Simulation summary

Within GW (G₀W₀@PBEsol), Al2LaO6Y (R32) is found to have a calculated smallest direct gap of 6.954 eV.

Measurements on unstrained B2Mg (P6/mmm) find a volume of 9.68 Å³/atom (diffraction). AlB2-type B2Mg (P6/mmm) (uniaxial [1-100] strain of +3%) was studied in DFT-PBE, where its volume equals 9.8 Å³ per atom.

An atomically thin sheet of S2Se2TaW was studied in DFT-r2SCAN, where its density of states within about 0.2 eV of the Fermi level equals 0.407 states/eV per atom.

Ga3Al3P2As4 (P3m1) (+3.38% shear strain between [1-100] and [0001]) was studied in GLLB-SC, where its hole mass (harmonic mean over directions) equals 0.241 m_e.

In the lab, unstrained CsF (NaCl structure, Fm-3m) shows a band gap of 9.8 eV. Within HSE06@PBE, rock-salt CsF (Fm-3m) (+3% isotropic strain within the (001) plane) is found to have a calculated band gap of 7.21 eV.

Within SevenNet-l3i5 (machine-learned potential), KBiZr2O6 (P4/mmm) is found to have a formation energy of -2.46 eV per atom.

Within PBE+D3(BJ), AlPS4 (P-42c) (+1.6% isotropic strain within the (001) plane) is found to have a lattice constant a of 5.775 Å, a density of 2.189 g/cm³, a mean distance to the nearest neighbour of 2.105 Å, a shortest distance from P to its first shell of neighbours of 2.072 Å and a longest distance from P to its first shell of neighbours of 2.072 Å.

Within MACE-MPA-0 (machine-learned potential), Ge4Ni2PtRu (Pm) (remark: without LO-TO splitting) is found to have a highest zone-center phonon of 261 cm⁻¹.

Within DFT-PBEsol, Ba2CrVS6 (P-3m1) is found to have a volume of 21.0 Å³ per atom.

Within DFT-PBE, C5PbSi4 (R3m) is found to have a hole mass (harmonic mean over directions) of 0.608 m_e.

Within optB88-vdW, Se5Sn3Te (P3m1) (lattice fixed to that of Pt3TeSe5) is found to have a density of states within about 0.2 eV of the Fermi level of 0.288 states/eV per atom.

When CoPd (phase not stated) is measured, the ordered moment is 2 μB (for Co, neutron diffraction). Within DFT-PBE, CoPd (R-3m) is found to have a density of states within about 0.2 eV of the Fermi level of 1.162 states/eV per atom, a mean Fermi velocity of 3.388 10⁵ m/s, a spin polarisation near the Fermi level of -75.74 % and a largest spin moment on one atom of 1.919 μB.